Simulation summary

| Crystal | Symmetry | Case | Method | Remark | Ionization energy [eV] | experimental value |
|---|---|---|---|---|---|---|
| ZnO(110) surface | I4/m, no. 87 | 5.8 Å film | PBEsol | - | 5.9 | ZnO (P63mc): ionisation energy = 7.3 eV (n-type, photoelectric emission) |
| orthorhombic CuGeO3 | Pmma | sheet, 1 layer | rVV10 | not the ground state | 6.4 | - |
| ordered In0.5Ga0.5N | - | (100) slab, about 8 Å thick ({11-20} on the underlying hexagonal axes) | r2SCAN | - | 5.5 | - |
| CsBr3(11-20) surface | R-3m, no. 166 | 16.0 Å film | PBEsol | - | 6.2 | - |
| Li2SnO3 | Cmc21 | (100) surface, 10.1 Å film | PBEsol | - | 6.2 | - |
| CdSe(001) surface | P4_2/mnm, no. 136 | 4.3 Å film | N12 | - | 5.7 | CdSe (P63mc): ionisation energy = 6.62 eV (photoemission) |
| ordered In0.8Ga0.2As(100) surface | I-4, no. 82 | 19.0 Å film | HSEsol | - | 5.0 | - |
| TiRhAs | - | (110) film, about 8 Å thick (on the ordered crystal's own axes) | HSE03 | - | 4.3 | - |
| KH2NiPO5(100) surface | Pmn2_1, no. 31 | 11.0 Å film | HISS | - | 7.4 | - |
| In4AlN2As3(11-20) surface | R3m, no. 160 | 5.9 Å film | r2SCAN | - | 5.1 | - |
| ScIn2N3 | P3m1 | (11-20) surface, 3.5 Å film | TASK | - | 4.3 | - |
| YBiO4 | P2/c | (001) surface, 8.2 Å film | LDA | - | 7.5 | - |